Computed values

At the PBEsol level, pyrite P2Pt (under biaxial strain of +3% in the (001) plane) shows a density of 8.805 g/cm³, a mean distance to the nearest neighbour of 2.275 Å, a shortest distance from P to its first shell of neighbours of 2.214 Å, a longest distance from P to its first shell of neighbours of 2.448 Å and a strain normal to the (001) plane of -0.993 %. As measured, unstrained P2Pt (pyrite type, Pa-3) has a density of 9.25 g/cm³ (298 K).

At the SCAN level, rhombohedral AlBi2O6Sc in R3 (under biaxial strain of +1% in the (0001) plane) shows an energy relative to the unstrained cell of 2.441 meV/atom and a mean in-plane stress, positive in tension of 3.442 GPa.

According to LDA, trigonal CNNbV in P3m1 has an energy of formation of -0.96 eV/atom.

According to RPBE, a 2D sheet of ordered InSe0.5S0.5 (under an in-plane biaxial strain of -1.5%) (remark: doubtful) has an electron affinity of 4.07 eV.

At the PBE+D3(BJ) level, orthorhombic AlAs4B3 in Imm2 shows a density of 3.929 g/cm³, a mean distance to the nearest neighbour of 2.007 Å, a lattice constant a of 3.509 Å, a lattice constant b of 13.83 Å, a lattice constant c of 6.255 Å and a mean distance from the As site to its first shell of neighbours of 2.009 Å.

At the PBEsol level, monoclinic AlGaO3 in Cm (under biaxial strain of +0.75% in the (001) plane) shows a mean electron mass of 0.31 m_e.

At the r²SCAN level, tetragonal InS in I4/mcm (uniaxial strain ∥ [110]: +2.25%) shows a volume of 25.9 Å³/atom. When unstrained InS (Pnnm) is measured, the volume is 23.29 Å³/atom (diffraction).

At the PW91 level, wurtzite BP in P63mc shows an energy of formation of -0.43 eV/atom. Experimentally, BP (cubic, F-43m) has a formation enthalpy of -29 kcal/mol (295 K, from violet phosphorus).

At the PBE level, monoclinic Al2GaP3 in Cc shows an energy of formation of -0.56 eV/atom.

According to r²SCAN, monoclinic KLiNb2O6 in C2 (under biaxial strain of +0.8% in the (001) plane) has a volume of 14.1 Å³/atom.

According to PBEsol, Ge2ZrTiO6 in I4mm (at 10 GPa) has a volume of 11.9 Å³/atom.

At the HSE06@PBE level, LuBiAl2O6 in P4/mmm (at 2.5 GPa) shows a computed band gap of 4.35 eV.